Simulation summary

monoclinic NaBa2Cu3S5 [C2/m] was studied in revPBE, where its heat of formation equals -0.96 eV/atom. D022 VAl3 was studied in LAK, where its heat of formation equals -0.34 eV/atom. Experiment gives it a formation enthalpy of -111 kJ/mol, or -0.288 eV per atom (at 298 K, by calorimetry). Within LAK, paraelectric SbSI [Pnma] is found to have a heat of formation of -0.33 eV/atom. In the lab, SbSI (phase not stated) shows a formation enthalpy of -25.4 kcal/mol (vapour pressure measurement). Within PBE, orthorhombic ErBiW2O9 [Pnma] is found to have a heat of formation of -2.32 eV/atom. Within LAK, β-MgMoO4 is found to have a heat of formation of -2.58 eV/atom. In experiments on it, the formation enthalpy is -329.9 kcal/mol (298 K). orthorhombic BaBr2 was studied in MS2, where its heat of formation equals -2.38 eV/atom. In the lab, it shows a formation enthalpy of -757.3 kJ/mol (298 K). Within r2SCAN, Cd2SnO4 [Pbam] is found to have a heat of formation of -1.55 eV/atom. Within PBE, luberoite (Pt5Se4) is found to have a heat of formation of -0.31 eV/atom. Experiment gives it a formation enthalpy of -265.4 kJ/mol (298 K).